Calculated properties

With HSE06@PBE, we obtain for the (10-10) surface of wurtzite OZn (P63mc) (film 8.5 angstroms in thickness) a valence band maximum below the vacuum level of 7.4 eV. In the lab, it shows an ionisation energy of 7.82 eV ((10-10) face).
Calculations on MoN4NbTi2 (P-3m1) with AM05 yield a near-Fermi-level density of states (DOS, window half-width ≈ 0.4 eV) of 0.580 states/eV per atom.
With SevenNet-l3i5 (machine-learned potential), we obtain for the (10-10) surface of Al2N3Y (P-3m1) (film 13.4 angstroms in thickness) a specific surface energy of 1.4 J/m^2.
Calculations on a 2D sheet of 1T-HfS2 (P-3m1) (1 layer thick) with PBE+D3(BJ) yield a valence band maximum below the vacuum level of 6.3 eV.
Calculations on the (11-20) surface of AgAuBi2Sr2 (P-6m2) (film 4.9 angstroms in thickness) with PBE+D4 (remark: doubtful: it includes the strain energy of another functional's geometry) yield a specific surface energy of 0.7 J/m^2.
With r²SCAN+SOC, we obtain for a neutral Sc antisite on the Ga site in Al3Ga2N6Sc (C2/m) (36-atom host supercell, chemical potentials taken from the elemental phases) (remark: doubtful: it includes the strain energy of another functional's geometry) a defect formation enthalpy ΔHf of -3.9 eV.
Calculations on NbRu6TaTi4 (Amm2) with PET-OMAD-S (machine-learned potential) yield a Hill shear modulus of 88.52 GPa, an E_VRH of 234.2 GPa, a largest normal-mode wavenumber at the simulation cell's Brillouin-zone center of 313.8 cm^-1, an energy of mixing ΔE_mix (reference states: Ti2TaRu3 and Ti2NbRu3, both in space group Cmmm) of -0.367 meV atom⁻¹, an isotropic Poisson ratio (VRH) of 0.323 and a polycrystalline longitudinal sound velocity of 5.776 km s⁻¹.
With PET-OMat-S (machine-learned potential), we obtain for Hf2PtNiSn2 (R3m) a bulk modulus of 131 GPa.
With GGA-PBE, we obtain for HfSe8Ti2Zr (Pm) a unit-cell edge length a of 6.843 Å, a b-axis length of 3.866 Å and a c lattice constant of 10.64 Å.
With GGA-PBEsol, we obtain for In incorporated on the Cu sublattice in marcasite-type CuSe2 (1/8 substitution) a near-Fermi-level density of states (DOS, window half-width ≈ 0.4 eV) of 0.415 states/eV per atom.
With DFT-LDA, we obtain for the (110) surface of zinc-blende CdS (F-43m) (film 6.2 angstroms in thickness) (remark: doubtful: it includes the strain energy of another functional's geometry) a specific surface energy of 0.6 J/m^2.
With DFT-LDA, we obtain for the (110) surface of α-SnS (Pnma) (3.8 Å film) a valence band maximum below the vacuum level of 5.5 eV. Experiment gives SnS (Pnma) an ionisation energy of 4.71 eV (single crystal, 300 K, XPS).
Calculations on the (100) surface of CoNiSi2 (P21) (film 8.8 angstroms in thickness) with GGA-PBEsol yield an average distance from each atom to its closest neighbor of 2.246 Å, an extent of the slab's atomic coordinates along the surface normal of 7.833 Å and a min. internuclear distance of 2.188 Å.
Calculations on Se substituting for I (next to 2 I) in SbI3Cl8 (P-1) (16.7% Se) with HSE06@PBE (remark: doubtful) yield a theoretical largest eigenvalue gap in the neighborhood of the Fermi level of 0.708 eV.
With GGA-PBE, we obtain for the (100) surface of B2CoFe (Pmn21) (film 7.5 angstroms in thickness) a specific surface energy of 3.0 J/m^2.
Calculations on LiNiO2 (C2/m) with GGA-PBEsol yield a ΔEf of -1.4 eV atom⁻¹. In the lab, LiNiO2 (R-3m) shows a formation enthalpy of -593.2 kJ/mol (powder, 298 K, high-temperature oxide melt drop solution calorimetry).
With GGA-PBEsol, we obtain for Cs2I2Ni3P2 (Fmm2) a ΔEf of -0.5 eV atom⁻¹.
With MACE-MPA-0 (machine-learned potential), we obtain for rock-salt CZr (Fm-3m) a Hill shear modulus of 187.9 GPa, an E_VRH of 459.7 GPa, an elastic stiffness constant C11 of 528.3 GPa, an elastic stiffness constant C12 of 151.6 GPa and an elastic stiffness constant C44 of 187.5 GPa. Experiment gives it a shear modulus of 162 GPa (298 K), a Young's modulus of 400 GPa (ceramic, typical value), a C11 of 472 GPa (cubic, single crystal, 298 K), a C12 of 98.7 GPa (rock salt, single crystal) and a C44 of 159.3 GPa (cubic, single crystal, 298 K).
With GGA-PBEsol, we obtain for a neutral vacancy on the Pt sublattice (site 3 of 3) in ordered PtGe0.25Si0.75 (Pmn21) (32-atom host supercell, chemical potentials taken from the elemental phases) a defect formation enthalpy ΔHf of 1.6 eV.
With r²SCAN, we obtain for the (110) surface of SC16 AsGa (Pa-3) (film 9.7 angstroms in thickness) (remark: doubtful: it includes the strain energy of another functional's geometry) a specific surface energy of 0.7 J/m^2. Experiment gives AsGa (F-43m) a surface energy of 0.76 J/m² (single crystal, (110) face, double cantilever beam).
Calculations on ordered GaAs0.6Sb0.4 (C2) with PET-OMAD-S+D3(BJ) (machine-learned potential) yield an average volume per atom of 24 Å³ per atom.
With HSE06@PBE, we obtain for the (11-20) surface of Li2Na2SeTe (R3m) (film 7.1 angstroms in thickness) a valence band maximum below the vacuum level of 5.1 eV.
With PBE+D3(BJ), we obtain for a 2D sheet of CuO2Sn (P4mm) (3-layer-thick film) (remark: doubtful: the k-mesh, or the interpolation on it, may be too coarse) a near-Fermi-level density of states (DOS, window half-width ≈ 0.2 eV) of 0.385 states/eV per atom.
With PBE+rVV10L, we obtain for a 2D sheet of SeTeW (R3m) (1 layer thick) (remark: doubtful: it includes the strain energy of another functional's geometry) a ΔEf of -0.2 eV atom⁻¹.
With GGA-PBEsol, we obtain for a neutral Au antisite on the Co site in AuCo3 (Pm-3m) (supercell of 32 atoms) a mean outward displacement of first-shell atoms from the defect site of 0.085 Å and a largest displacement magnitude among host-lattice atoms of 0.106 Å.
Calculations on the (100) surface of CoPdNiSi6 (Imm2) (7.7 Å film) with r²SCAN yield an E_vac − EF of 4.9 eV.
With PET-OMat-S (machine-learned potential), we obtain for Ge2IrNiPd2 (P4/nmm) a minimum optical phonon frequency ω_min at the Γ point (imaginary modes negative) of 25.30 cm^-1.
With vdW-DF, we obtain for SnGeSi2O8 (Immm) an average volume per atom of 10 Å³ per atom.
With GGA-PBE, we obtain for Ni3Si (Pm-3m) (remark: doubtful) a near-Fermi-level density of states (DOS, window half-width ≈ 0.4 eV) of 0.541 states/eV per atom.
Calculations on the (010) surface of orthorhombic MgN2Si (Pna21) (film 13.0 angstroms in thickness) with PBE+D3(BJ) yield a valence band maximum below the vacuum level of 5.6 eV.
With B3LYP, we obtain for Zr incorporated on the Hf sublattice in HfS4Sn (P-3m1) (1/4 substitution) a theoretical largest eigenvalue gap in the neighborhood of the Fermi level of 2.267 eV and a theoretical energy gap between occupied and unoccupied states of 2.267 eV.
Calculations on a neutral V-on-Si antisite in VCoSi (F-43m) (24-atom cell) with GGA-PBE yield a mean outward displacement of first-shell atoms from the defect site of -0.034 Å and a largest displacement magnitude among host-lattice atoms of 0.050 Å.